Crystal, Symmetry, System, Method, Remark, Result, measured
Na3TeF, Pm-3m, +2.4% uniaxial strain along [111], EV93, -, average high-frequency dielectric constant 3.856; orientationally averaged refractive index in the long-wavelength limit 1.964; double refraction (ne − no) 0.019, -
smithsonite (CO3Zn), R-3c, at 4.5 GPa, GGA-PBEsol, -, lowest zone-center optical phonon frequency (negative if imaginary) 147.4 cm⁻¹; average lattice thermal conductivity at 300 K 7.075 W m⁻¹ K⁻¹; κ_lat ⊥ c at 300 K 6.893 W m⁻¹ K⁻¹; c-axis lattice thermal conductivity at 300 K 7.440 W m⁻¹ K⁻¹; Tr(κL)/3 at 300 K with zero isotopic mass variance 7.204 W m⁻¹ K⁻¹, "CO3Zn (R-3c): thermal conductivity = 3.31 W/(m K) (polycrystal, 99% dense, 308 K, measured on a machined disk); CO3Zn (R-3c) at ambient pressure: thermal conductivity = 3.43 W/(m K) (polycrystal, 97% dense, 308 K, steady state); CO3Zn (smithsonite, R-3c) at ambient pressure: thermal conductivity = 2.56 W/(m K) (298 K)"
orthorhombic Cu3Ge, -, "-1.5% uniaxial strain along [001], other dimensions held", MACE-MPA-0 (machine-learned potential), -, lowest zone-center optical phonon frequency (negative if imaginary) 88.13 cm⁻¹, -
Nb3Ta, P2/m, on the lattice of TaMo3, SCAN, doubtful, average Fermi velocity 4.762 10⁵ m/s, -
FeSi-type AlPt, -, -1.6% biaxial strain in the (111) plane, EAM (force field), without LO-TO splitting, maximum zone-center phonon frequency (no LO-TO splitting) 314 cm⁻¹, -
CsSrBiBr6, P312, "+1.6% biaxial strain in the (11-20) plane, other dimensions held", HISS, -, computed VBM–CBM gap 4.8 eV, -
Ti4Ga3, P6/mmm, -, GGA-PBEsol, without LO-TO splitting, maximum zone-center phonon frequency (no LO-TO splitting) 327 cm⁻¹, -
InMg3Ni2Rh2, Fmmm, -, MACE-MPA-0 (machine-learned potential), -, E_f -0.4 eV/atom, -
In2Rh, Fm-3m, on the lattice of AuIn2, PET-OMAD-S (machine-learned potential), -, lowest zone-center optical phonon frequency (negative if imaginary) 113.2 cm⁻¹, -
AsCa2MgP, Cmc21, +2.4% biaxial strain in the (010) plane, HSE, -, computed min. direct gap 2.214 eV, -
AsCuSn, P63mc, -, DFT-LDA, -, density of states within about 0.2 eV of the Fermi energy 0.355 states/eV per atom, -
Ni2RhTi3, P4/mmm, -, SevenNet-l3i5 (machine-learned potential), -, bulk modulus B0 178 GPa, -
Li2AlF5, P4/mmm, -, PET-MAD-S 1.6+D3(BJ) (machine-learned potential), -, mean atomic volume 12 Å3/atom, -
AlCu2GaSTe3, P1, -, HSE, doubtful: it includes the strain energy of another functional's geometry, alloy formation enthalpy from the C2 parent compounds Cu2Al2STe3 and Cu2Ga2STe3 0.400 meV per atom, -
PtTa, Pmma, +2% uniaxial strain along [001], vdW-DF2, -, density of states within about 0.2 eV of the Fermi energy 1.011 states/eV per atom; average Fermi velocity 3.418 10⁵ m/s; ΔE vs. the undeformed cell 5.305 meV per atom; axial stress under uniaxial loading (tensile positive) 4.545 GPa, -
As4BrKO6, P6/mmm, -, GGA-PBEsol, without LO-TO splitting, maximum zone-center phonon frequency (no LO-TO splitting) 786 cm⁻¹, -
GaNi4Ta, F-43m, -, PET-OMat-S (machine-learned potential), -, E_f -0.2 eV/atom, -
InGeSb, Cm, on the lattice of InGeBi, BEEF-vdW, doubtful, computed VBM–CBM gap 0.0 eV, -
Ga3Hg3I3SeTe2, P31m, -, GLLB-SC, -, effective mass of electrons 0.14 m_e, -
CdHg4SSe4, I-4m2, -, PET-OMAD-S (machine-learned potential), without LO-TO splitting, maximum zone-center phonon frequency (no LO-TO splitting) 228 cm⁻¹, -
Hf2PtTa3, R-3m, -, GGA-PBEsol, without LO-TO splitting, maximum zone-center phonon frequency (no LO-TO splitting) 250 cm⁻¹, -
Ga3In2P4Sb, R3m, -, optB88-vdW, -, computed VBM–CBM gap 0.0 eV, -
Ca2MoO5, C2, at 6 GPa, HSEsol, -, computed min. direct gap 4.720 eV, -
Al2As2InN, Cm, at 8 GPa, r²SCAN, -, density of states within about 0.2 eV of the Fermi energy 0.047 states/eV per atom, -